| Formula | Space group | System | Method | Remark | Formation energy [eV atom⁻¹] | experimental value |
|---|---|---|---|---|---|---|
| Nb2SSe3 | P3m1 | - | DFT (PBE) | doubtful: it includes the strain energy of another functional's geometry | -0.9 | - |
| LiCO2 | P2_1/c | - | DFT (PBEsol) | - | -1.7 | formation enthalpy -1375 kJ/mol for Li2C2O4 (powder, 298.15 K, solution calorimetry) |
| Al2PAs | R3m | - | DFT (PBEsol) | - | -0.5 | - |
| KLiTa2O6 | Cmmm | - | MACE-MPA-0+D3(BJ) (machine-learned potential) | - | -2.8 | - |
| ScAlO3 (scandium aluminate) | P6_3/mmc | - | DFT (PBEsol) | - | -3.4 | - |
| Al4Sb3As | P-43m | - | PET-MAD-S 1.6 (machine-learned potential) | - | -0.3 | - |
| CrFe3 | P4/mmm | - | LAK | doubtful: it includes the strain energy of another functional's geometry | 0.4 | - |
| EuFe6Ga2Ge4 | P6/mmm | - | PBE+U | - | -0.2 | - |
| AlSc6InN8 | C2/m | - | DFT (PBEsol) | - | -1.7 | - |
| NbSnS3Se | P3m1 | - | optB88-vdW | doubtful: it includes the strain energy of another functional's geometry | -0.6 | - |
| TaSnS2Se2 | C2/m | - | DFT-LDA | doubtful: it includes the strain energy of another functional's geometry | -0.7 | - |
| Al3B2As5 | R3m | - | PET-OMat-S (machine-learned potential) | - | -0.1 | - |
| In5P2As2Sb | R3m | - | PBE+D3(BJ) | - | -0.1 | - |
| Cs4PdNiAs4 | C2/m | - | PET-OMat-S (machine-learned potential) | - | -0.5 | - |
| InGaSe2 | P-6m2 | - | MACE-MPA-0+D3(BJ) (machine-learned potential) | - | -0.5 | - |
| ZnAl | R-3m | - | DFT (PBE) | - | 0.0 | - |
| Ni4SnSi | P-6m2 | - | revTPSS | doubtful: it includes the strain energy of another functional's geometry | -0.3 | - |
| KMgWNbO6 | F-43m | - | DFT (PBE) | - | -2.2 | - |
| TaMoSe2S2 | - | nanosheet | DFT-LDA | doubtful: it includes the strain energy of another functional's geometry | -0.9 | - |
| MoSnS4 | - | nanosheet | DFT-LDA | doubtful: it includes the strain energy of another functional's geometry | -0.5 | - |
| Co2Ni3Si10 | Immm | - | DFT (PBEsol) | - | -0.5 | - |
| Sn5C4Ge | R3m | - | PET-OMat-S (machine-learned potential) | doubtful: it includes the strain energy of another functional's geometry | 1.0 | - |
| AuFeP | P-62m | - | DFT (PBE) | - | 0.3 | - |
| HfNi3Si3Ge | Pm | - | DFT (PBE) | - | -0.4 | - |
| Al4PAs2Sb | Pm | - | WC | doubtful: it includes the strain energy of another functional's geometry | -0.4 | - |
| PtFe2 | P-3m1 | - | MACE-MPA-0 (machine-learned potential) | - | 0.0 | - |
| half-Heusler MnCoTe | - | - | revTPSS | - | -0.1 | - |
| Sn2AlTaO6 | P4/mmm | - | SevenNet-l3i5 (machine-learned potential) | - | -2.1 | - |
| A15 Zr3Sn | - | - | r2SCAN meta-GGA | doubtful: it includes the strain energy of another functional's geometry | -0.4 | - |
| SrYPt4C4 | F222 | - | MACE-MPA-0 (machine-learned potential) | doubtful: it relaxed to a cell whose proportions differ from the given one's by over 8% | 0.3 | - |
| RuNiSi2 | Pmc2_1 | - | DFT (PBE) | doubtful: it includes the strain energy of another functional's geometry | -0.6 | - |
| InAlN2 | R3m | - | PET-OMAD-S (machine-learned potential) | - | -0.6 | - |